Computed values

formula  symmetry  functional  volume [Å³/atom]  lab value
Bi9Te13  No. 8  r²SCAN+rVV10  43  -
Cr2ThSi2  No. 139  r²SCAN  18  -
Al2VTe4  R-3m  r²SCAN+rVV10  30  -
Bi2InNaRb2  No. 72  r²SCAN+rVV10  38  -
Cd3GeAs2S2  No. 119  r²SCAN  25  -
AuPdHf  No. 129  r²SCAN  18  -
UAgCsTeS2  No. 63  r²SCAN+rVV10  32  -
La2Ac3Ni2Pd2In  P2/m  r²SCAN  27  -
RuEu2H6  No. 225  r²SCAN+rVV10  11  -
Fe3Al2Si3O12  Cc  r²SCAN+U  10  Fe3Al2Si3O12 (Ia-3d): volume 9.57 Å³/atom (293 K, diffraction)
Cd4Hg6AgGdTe4Se8  No. 1  r²SCAN+rVV10  31  -
In2Se3  R-3c  r²SCAN+rVV10  26  In2Se3 (R-3m): volume 27.85 Å³/atom (diffraction)
černýite (copper cadmium tin sulfide)  -  r²SCAN+rVV10  21  -
Heusler GaTiRu2  -  r²SCAN  14  -
Ca6MgCu22  R3m  r²SCAN  16  -
ZnBe3O4  P-43m  r²SCAN  8  -
KSiF5  Cm  r²SCAN+rVV10  18  -
In2C3N6  No. 167  HSE  14  -
6H-Ru2NiBa3O9  -  r²SCAN  13  -
Al2AuRu  No. 123  r²SCAN  14  -
Bi4Se5S  No. 12  r²SCAN+rVV10  30  -
GdSc22TiTe12S24  Pm  r²SCAN+rVV10  25  -
HfScSi2  No. 38  r²SCAN  17  -
Sb4SiTe7  No. 164  r²SCAN+D4  31  -
Ta3AuBi12O28  No. 1  HSE  15  -
Hf28N29  No. 166  r²SCAN+rVV10  12  -
SrBaCs2Si2Te6  No. 5  r²SCAN  44  -
Zn2Ni6C  No. 123  r²SCAN  11  -
RbAlF4  P4/mbm  r²SCAN+rVV10  13  volume 13.84 Å³/atom (diffraction)
Y2LaSi2Te  No. 59  r²SCAN  26  -
GaSbSe  Pbam  r²SCAN+D4  28  -
Pt6La4CaNaAs6  No. 5  r²SCAN  22  -